{"formula": "LaAu2Ge2", "sg": "I4/mmm", "xc": "PBEsol", "speed of sound for longitudinal waves [km/s]": 3.76, "shear wave velocity [km/s]": 1.88, "characteristic Debye temperature Θ [K]": 229}
{"formula": "Rh2O3", "sg": "R-3c", "xc": "r2SCAN+rVV10", "cell parameter a [angstrom]": 5.129, "c lattice constant [angstrom]": 13.813, "expt.": "a = 5.11, c = 13.83 Å (D5_1 type (corundum))"}
{"formula": "hexagonal Ti5Si3", "xc": "PBEsol", "cell parameter a [angstrom]": 7.404, "c lattice constant [angstrom]": 5.068, "expt.": "a = 7.456, c = 5.149 Å (polycrystal, 295 K, X-ray diffraction)"}
{"formula": "EuB6", "sg": "No. 221", "xc": "HSE06+D3", "magnetization M [μ_B/atom]": 1.00, "expt.": "saturation moment per atom 1 μB (cubic hexaboride)"}
{"formula": "BaLa2In2Se7", "sg": "No. 55", "xc": "BLYP", "ΔE_f [eV/atom]": -1.46}
{"formula": "thortveitite-type Mn2P2O7", "xc": "r2SCAN+D3", "remark": "D3 may have made this false; in its own antiferromagnetic order", "magnetization M [μ_B/atom]": 0.00}
{"formula": "A15 V3Ga", "xc": "B3LYP", "remark": "in its own antiferromagnetic order", "magnetization M [μ_B/atom]": 0.00}
{"formula": "inverse spinel CuFe2O4", "sg": "No. 74", "xc": "BLYP", "cell parameter a [angstrom]": 5.805, "b [angstrom]": 5.828, "c lattice constant [angstrom]": 9.165}
{"formula": "zinc-blende HgSe", "sg": "F-43m", "xc": "HSE06", "ΔE_f [eV/atom]": -0.32, "expt.": "formation enthalpy -57.011 kJ/mol (α, 298 K)"}
{"formula": "KYbSiS4", "sg": "No. 4", "case": "at the r²SCAN equilibrium geometry", "xc": "PBE0", "calculated smallest direct band-gap energy E_g,dir [eV]": 2.82}
{"formula": "pyrochlore Y2Ti2O7", "xc": "r2SCANh", "calculated smallest direct band-gap energy E_g,dir [eV]": 4.22}
{"formula": "orthorhombic ZnGeN2", "xc": "BLYP", "mean atomic volume [Å3/atom]": 12.2, "expt.": "volume 11.40 Å³/atom (diffraction)"}
{"formula": "MgCu2-type GdAl2", "xc": "LAK", "second-order elastic constant C33 [GPa]": 184, "second-order elastic constant C44 [GPa]": 65.1, "second-order elastic constant C66 [GPa]": 65.1, "expt.": "C44 64.61 GPa (4 K, measured elastic constants)"}
{"formula": "BaTi5O11", "sg": "No. 14", "xc": "PBEsol", "optical permittivity ε_opt": 5.97}
{"formula": "zinc blende GaP", "sg": "No. 216", "case": "at the r²SCAN equilibrium geometry", "xc": "DD-r2SCANH with spin-orbit coupling", "calculated energy band gap [eV]": 2.33, "expt.": "band gap 2.3 eV (zincblende, 300 K)"}
{"formula": "tetragonal spinel LiZnNbO4", "xc": "r2SCAN0", "static dielectric constant κ": 15.0, "expt.": "static permittivity 15.6 (powder, microwave dielectric measurement)"}
{"formula": "Ruddlesden–Popper Sr3Ti2O7", "sg": "I4/mmm", "xc": "HSE06", "ΔE_f [eV/atom]": -3.22}
{"formula": "hcp Sc", "sg": "P63/mmc", "xc": "LAK", "cell parameter a [angstrom]": 3.315, "c lattice constant [angstrom]": 5.398, "expt.": "a = 3.308, c = 5.265 Å (hexagonal)"}
{"formula": "LiCa3OsO6", "sg": "R-3c", "xc": "LDA", "calculated smallest direct band-gap energy E_g,dir [eV]": 0.41}
{"formula": "lacunar spinel GaV4S8", "sg": "No. 216", "xc": "rev-vdW-DF2", "cell parameter a [angstrom]": 9.600, "expt.": "a = 9.661 Å (300 K, X-ray powder diffraction)"}
{"formula": "fct FePt", "xc": "r²SCAN", "ΔE_f [eV/atom]": -0.34, "expt.": "formation enthalpy -45.9 kJ/mol (give or take 0.02)"}
{"formula": "orthorhombic alpha-CuSCN", "xc": "vdW-DF3-opt2", "mean atomic volume [Å3/atom]": 16.1, "expt.": "volume 16.53 Å³/atom (diffraction)"}
{"formula": "LaB6", "sg": "Pm-3m", "xc": "r2SCANh", "calculated energy band gap [eV]": 0.00}
{"formula": "B2 CoAl", "sg": "Pm-3m", "xc": "BLYP", "K_0 [GPa]": 165, "expt.": "bulk modulus 162 GPa"}
{"formula": "NiTa2O6", "sg": "No. 136", "case": "at the r2SCAN+U geometry", "xc": "mBJ", "calculated smallest direct band-gap energy E_g,dir [eV]": 4.01}
{"formula": "PrAlO3", "sg": "No. 167", "xc": "r2SCAN+D3", "remark": "of the electrons alone, at long wavelengths", "refractive index n": 2.07, "n_max − n_min": 0.0204}
{"formula": "PbF2", "sg": "No. 225", "xc": "HSE06+D3", "cell parameter a [angstrom]": 5.905, "expt.": "a = 5.927 Å (β, fluorite type)"}
{"formula": "ZrIrSn", "sg": "No. 190", "xc": "optB86b-vdW", "cell parameter a [angstrom]": 7.353, "c lattice constant [angstrom]": 7.342, "expt.": "a = 7.321, c = 7.322 Å (single crystal, single-crystal X-ray diffraction)"}
{"formula": "rock salt TmTe", "sg": "No. 225", "case": "4f electrons treated as valence", "xc": "PBE", "zone-center transverse-optic mode frequency ω_TO [cm⁻¹]": 119, "expt.": "zone-centre TO phonon 115 cm⁻¹ (IR reflectivity)"}
{"formula": "VOCl", "sg": "No. 59", "xc": "vdW-DF2", "ΔE_f [eV/atom]": -2.13, "expt.": "formation enthalpy -138.4 kcal/mol (298 K)"}
{"formula": "cubic RbBH4", "sg": "No. 216", "xc": "r²SCAN", "second-order elastic constant C33 [GPa]": 34.2, "second-order elastic constant C44 [GPa]": 5.8, "second-order elastic constant C66 [GPa]": 5.8}
{"formula": "Hf3Ge2", "sg": "P4/mbm", "xc": "HSE06+D3", "ΔE_f [eV/atom]": -0.89}